{"compound": "H₄FeMnO₄", "space_group": "P2/m", "method": "LDA", "remark": "not the ground state", "formation energy [eV/atom]": -1.3}
{"compound": "MgSnO₂", "space_group": "P4/nmm", "method": "LDA", "volume [Å³/atom]": 14}
{"compound": "ordered Mg₀.₅Cd₀.₂₅Zn₀.₂₅O", "space_group": "P3m1", "method": "MACE-MPA-0 (machine-learned potential)", "shear modulus (Hill average) [GPa]": 34.12, "Young's modulus (Hill average) [GPa]": 92.22, "elastic constant C11 [GPa]": 148.7, "elastic constant C12 [GPa]": 79.16, "elastic constant C13 [GPa]": 75.73, "elastic constant C33 [GPa]": 174.8}
{"compound": "ordered Mg₀.₅Zn₀.₅Se", "space_group": "P6₃mc", "method": "PET-MAD-S 1.6 (machine-learned potential)", "volume [Å³/atom]": 25}
{"compound": "NbMnCoAl", "space_group": "F-43m", "method": "SevenNet-0 (machine-learned potential)", "lowest optical phonon at the zone centre (negative if imaginary) [cm⁻¹]": 152.3}
{"compound": "AgIn₂", "space_group": "I4/mcm", "method": "PBE", "formation energy [eV/atom]": 0.1}
{"compound": "NbHfS₃Te", "space_group": "P3m1", "system": "at 0.5 GPa", "method": "PBE+D3(BJ)", "calculated band gap [eV]": 0.0}
{"compound": "IrPdGe₂", "space_group": "P2₁", "method": "revPBE", "remark": "doubtful: it includes the strain energy of another functional's geometry", "formation energy [eV/atom]": -0.2}
{"compound": "WSTe", "system": "sheet, -0.5% biaxial strain in its plane", "method": "PBEsol", "energy relative to the unstrained cell [meV/atom]": 0.939, "mean in-plane stress, positive in tension [N/m]": -0.744}
{"compound": "YGa₂", "space_group": "P6/mmm", "system": "-3% uniaxial strain along [0001]", "method": "r²SCAN", "volume [Å³/atom]": 20, "experiment": "unstrained YGa2 (P6/mmm): volume = 21.05 Å³/atom (diffraction)"}
{"compound": "GeSi3O8", "space_group": "C2", "system": "-2.4% uniaxial strain along [010]", "method": "GLLB-SC", "calculated band gap [eV]": 8.3}
{"compound": "B4Sb3P", "space_group": "P-43m", "method": "MACE-MPA-0 (machine-learned potential)", "formation energy [eV/atom]": 0.3}